VGeBi (I4mm) | LDA | volume per atom 18.2 Å^3/atom
BaAg2Si2 (I4/mmm), biaxially strained by +1% in the (110) plane | PBEsol | volume per atom 21.1 Å^3/atom
KNaSe (P4/nmm) | r2SCAN | effective mass of electrons 0.27 m0
Mn6N (P-31m), biaxially strained by +0.8% in the (0001) plane | PBEsol+DMFT | largest long-lived d-shell local moment in the paramagnetic state 0.601 μB | largest instantaneous d-shell magnetic moment 2.170 μB | quasiparticle mass enhancement factor m*/m_b 1.798
wurtzite cadmium telluride (P6_3mc), +1% strain along the [0001] axis, no transverse cell relaxation | sX-LDA | calculated E_g 1.30 eV [expt.: CdTe (P63mc): band gap = 1.47 eV (film, UV-Vis absorption)]
La3Ni2O6 (La326) (I4/mmm) | PBEsol | lowest q = 0 optical phonon frequency ν_opt (minus sign if imaginary) 63.16 cm⁻¹
Ca2CuO3 (dicalcium cuprate) (Immm), biaxially strained by +2% in the (100) plane | HSE06 (remark: without LO-TO splitting) | maximum zone-center phonon frequency (no LO-TO splitting) 580 cm⁻¹ [expt.: unstrained Ca2CuO3 (Immm): highest zone-centre phonon = 670 cm⁻¹ (powder, FTIR transmission)]
LuSi2TaO8 (I-4m2) | PBEsol (remark: without LO-TO splitting) | maximum zone-center phonon frequency (no LO-TO splitting) 1048 cm⁻¹
Be2Zn3CdSe2S2Te2 (P1) | PET-MAD-S 1.6+D3(BJ) (machine-learned potential) | transverse acoustic velocity v_T in polycrystalline form 2.512 km/s | θ_D^el 298.1 K
scheelite-type barium molybdate, biaxially strained by -0.75% in the (001) plane | PBEsol | lowest q = 0 optical phonon frequency ν_opt (minus sign if imaginary) 73.28 cm⁻¹ | ⟨ε_∞⟩ 3.681 | long-wavelength index of refraction (isotropic average) 1.919 | birefringence n_∥ − n_⊥ relative to the optic axis -0.004
Li3TaSe4 (P-43m) | PBEsol | ε_s 4.3
KHBr2 (R-3m) | r2SCAN+D3(BJ) | calculated E_g 5.29 eV
AlGa2PAs2 (I-4m2), uniaxial strain ε = +2% along [100] | PBEsol | lowest q = 0 optical phonon frequency ν_opt (minus sign if imaginary) 80.13 cm⁻¹
Zr2TiAg3Zn3In3 (Cmm2) | MACE-MPA-0 (machine-learned potential) | ΔH_f -0.14 eV per atom
Sn2Pt2S6TeSe (Cm) | MS1 (remark: doubtful: it includes the strain energy of another functional's geometry) | ΔH_f -0.37 eV per atom
In2GaAs3 (P3m1), on the lattice of In2GaP3 | PBE0 | calculated E_g 1.57 eV
Cu3AgBr4 (P-43m) | LDA | ΔH_f -0.39 eV per atom
SrAcGaO4 (I4mm) | PBEsol | incompressibility 146 GPa
TaP2 (tantalum diphosphide) (P6/mmm) | HSE06 | ΔH_f 0.29 eV per atom
AlB2 (P6/mmm) | PBEsol | volume per atom 8.5 Å^3/atom
Ga2C (P63/mmc) | PBEsol | volume per atom 13.6 Å^3/atom
TiNbAlN (P-6m2) | HSE06 | DOS near E_F (about ±0.2 eV) 0.348 states/eV per atom
Cu2HgBr2I2 (P1) | PET-OMat-S (machine-learned potential) | ΔH_f -0.41 eV per atom
VSnS2Se2 (P-3m1) | LDA (VWN) | DOS near E_F (about ±0.2 eV) 0.337 states/eV per atom | spin polarization near the Fermi level 66.78 % | largest local magnetic moment (spin contribution) 1.096 μB
Mg2CdZnTe4 (Pmm2) | LDA | ΔH_f -0.60 eV per atom
Bi2Sb4O8Te (P-1) | MACE-MPA-0 (machine-learned potential) | shear modulus (VRH average) 10.83 GPa | Young's modulus (Voigt–Reuss–Hill average) 24.66 GPa | Poisson's ratio (Hill) 0.138 | longitudinal sound velocity v_l (polycrystalline) 2.134 km/s | transverse acoustic velocity v_T in polycrystalline form 1.383 km/s | θ_D^el 159.6 K
Sm3CoSn (Pm-3m), constrained to the La3CoSn lattice | PBEsol+SOC (remark: doubtful) | total magnetic moment per atom 3.35 μB per atom
Rh3P3I5Br (P31m) | rVV10 | shear modulus (VRH average) 17.12 GPa | Young's modulus (Voigt–Reuss–Hill average) 45.11 GPa | elastic tensor component C11 94.46 GPa | elastic tensor component C12 30.81 GPa | elastic tensor component C13 19.76 GPa | elastic tensor component C33 56.11 GPa
BaRaZrSnO6 (F-43m) | PET-MAD-S 1.6 (machine-learned potential) | volume per atom 14.8 Å^3/atom
V4NbGe4 (I4/m) | PBEsol | volume per atom 15.0 Å^3/atom
CaMgPH (R-3m), biaxially strained by -1% in the (11-20) plane | r2SCAN+D4 | calculated E_g 1.61 eV
LaYLuAlO6 (R3) | SevenNet-l3i5 (machine-learned potential) | transverse acoustic velocity v_T in polycrystalline form 3.187 km/s | θ_D^el 454.6 K